With rev-vdW-DF2, we obtain for 1T-platinum diselenide a cell volume per atom of 20.9 Å3/atom. As measured, PtSe2 (P-3m1) has a volume of 20.18 Å³/atom (diffraction). With DFT-LDA, we obtain for ZrSi2C3 (space group P3m1) (remark: doubtful) a CBM effective mass of 0.60 mₑ. With GGA-PBE, we obtain for AlGaN2 (space group P3m1) (-1.6% biaxial strain in the (0001) plane) (remark: without LO-TO splitting) a highest phonon wavenumber at q = 0 (without LO–TO splitting) of 698 1/cm. With r2SCAN meta-GGA, we obtain for Al5In2PAs6 (space group Cm) (+3.6% shear strain between [100] and [010]) an average nearest-neighbor distance of 2.457 Å, a shortest In–X distance (X in the first shell) of 2.595 Å and a distance from In to its farthest first-shell neighbor of 2.633 Å. With MACE-MPA-0 (machine-learned potential), we obtain for GeScSbSe4 (space group I-4m2) a heat of formation of -0.65 eV atom⁻¹. With PBEsol+D3(BJ), we obtain for LiH (space group Fm-3m) (+1.6% uniaxial strain along [111]) a calculated E_g^dir of 2.674 eV. Calculations on β-tridymite silicon dioxide (space group P63/mmc) (-3% biaxial strain in the (11-20) plane) with PET-OMAD-S (machine-learned potential) yield a strain energy of 20.75 meV/atom and an average of the two in-plane principal stresses (tension taken as positive) of -6.339 GPa. Calculations on ZnPbSe2 (space group R-3m) (-3.6% biaxial strain in the (0001) plane) with GGA-PBEsol (remark: without LO-TO splitting) yield a highest phonon wavenumber at q = 0 (without LO–TO splitting) of 168 1/cm. With optB88-vdW, we obtain for MoSeTe (space group P-6m2) (P-6m2 order with 7% unlike pairs) a directional harmonic mean hole mass ⟨1/m_h*⟩⁻¹ of 0.984 mₑ. Calculations on wurtzite cadmium telluride with HSE06@PBE yield a calculated E_g^dir of 1.490 eV. In the lab, CdTe (P63mc) shows a band gap of 1.47 eV (film, UV-Vis absorption). With GGA-PBEsol, we obtain for CoRuSi2 (space group Pmm2) (on the lattice of CoNiSi2) a density of states N(E) averaged over approximately E_F ± 0.2 eV of 0.680 states/eV per atom, a mean Fermi speed of 2.641 10⁵ m/s, a spin polarization near the Fermi level of -0.16 % and a largest local spin magnetic moment μ_spin of 0.464 Bohr magnetons. With GGA-PBEsol, we obtain for Ru4Ge3Si (space group R3) (+2% biaxial strain in the (0001) plane, other dimensions held) (remark: doubtful: the gap is so narrow that the bands may be crossed or inverted) a calculated E_g^dir of 0.231 eV. Calculations on AlGaO3 (space group R3c) (+1.5% biaxial strain in the (10-10) plane, other dimensions held) with GGA-PBEsol yield a strain energy of 6.139 meV/atom and an average of the two in-plane principal stresses (tension taken as positive) of 7.449 GPa. With GGA-PBEsol, we obtain for V3Ti3C4Si2 (space group P3m1) a calculated energy band gap of 0.00 eV. Calculations on PbSi5C3Ge3 (space group P3m1) with revTPSS (remark: doubtful: it includes the strain energy of another functional's geometry) yield a heat of formation of 0.43 eV atom⁻¹. With GGA-PBEsol, we obtain for BST50 (BaSrTi2O6) (space group I4mm) (+1.5% shear strain between [001] and [100]) (remark: doubtful) a directional harmonic mean hole mass ⟨1/m_h*⟩⁻¹ of 1.255 mₑ.